Simulation summary

Q: What does HSEsol give for hexagonal TiW3N4 in #187?
A: The calculated band gap is 0.00 eV.

Task: estimate the HISS result for ZnHg4SSeTe3 in Cm.
Answer: calculated band gap 0.31 eV

Task: estimate the DFT (LDA) result for rhombohedral ordered In0.125Ga0.375Al0.5Sb in #160.
Answer: calculated smallest direct gap 0.210 eV

Q: What does PET-OMAD-S (machine-learned potential) give for rhombohedral ordered GeS0.2Se0.6Te0.2 in #160 (-1% biaxial strain in the (0001) plane)?
A: The mean atomic volume is 22.2 Å^3/atom.

Q: What does DFT (LDA) give for rutile SnO2 in P42/mnm (+3.6% biaxial strain in the (110) plane)?
A: The calculated band gap is 0.28 eV.
Measurements on unstrained SnO2 (tetragonal, P42/mnm) find a band gap of 3.54 eV (300 K).

Task: estimate the PET-OMat-S (machine-learned potential) result for Hg2Zn2STe3 in Pm (at 4 GPa).
Answer: mean atomic volume 28.1 Å^3/atom

Task: estimate the SCAN result for rhombohedral Ba2SrIn3Sn3H3 in #146 (remark: doubtful: it includes the strain energy of another functional's geometry).
Answer: E_form -0.57 eV atom⁻¹

Q: What does DFT (r2SCAN) give for triclinic ordered PTeSe0.5S0.5 in #2 (remark: doubtful)?
A: The effective mass of electrons is 0.66 m_0.

Task: estimate the DFT-PBEsol result for hexagonal palladium monotelluride (+2.4% uniaxial strain along [1-100]) (remark: without LO-TO splitting).
Answer: highest optical phonon frequency at Γ 189 cm^-1

Q: What does r2SCAN+rVV10 give for VPb2Br6 in C2/m?
A: The lowest zone-centre optic mode frequency (negative when imaginary) is 35.51 cm^-1.

Q: What does DFT (r2SCAN) give for monoclinic TaPd5 in #12?
A: The mass density is 13.05 g/cm^3, the mean NN distance is 2.726 Å, the a is 8.883 Å, the b lattice parameter is 3.845 Å, the c is 5.605 Å and the conventional unit-cell parameter β is 108.6 °.

Q: What does MS-PBEl give for tetragonal ZrZnAl2 in #123 (remark: doubtful)?
A: The average Fermi velocity is 8.157 10⁵ m/s.

Task: estimate the hybrid DFT (HSE06) result for trigonal SiRu2O6 in #162.
Answer: magnetic moment 0.44 μ_B/atom

Task: estimate the PET-OMAD-S (machine-learned potential) result for cubic NbRhSi in #216.
Answer: mean atomic volume 16.6 Å^3/atom
Experimentally, NbRhSi (Pnma) has a volume of 14.48 Å³/atom (diffraction).

Task: estimate the DFT (r2SCAN) result for tetragonal MoAgGa2 in #123.
Answer: mean atomic volume 15.4 Å^3/atom

Q: What does DFT (r2SCAN) give for tetragonal LaFe2C2 in #139?
A: The lowest zone-centre optic mode frequency (negative when imaginary) is 96.97 cm^-1.